Compound, Symmetry, measured, Functional, Result
Co6Fe5Mn, "Immm, no. 71", -, r²SCAN, ρ_calc 8.27 g/cc; energy relative to competing phases -5 meV atom⁻¹; atomization energy per atom 4.81 eV atom⁻¹; D(EF) 0.18 per eV per atom
VAl2O5 (011), "Cmcm, no. 63", -, r²SCAN+rVV10, electron work function 4.64 eV
Ga2MnSe4, "I-4, no. 82", "optical gap 2.5 eV (at 298 K, from a Tauc plot of absorption, on a single crystal)", HSE06, "calculated smallest direct band-gap energy Eg,dir 2.76 eV"
InHg2AgSe4, "Cm, no. 8", -, r²SCAN+rVV10, heat of formation -0.35 eV atom⁻¹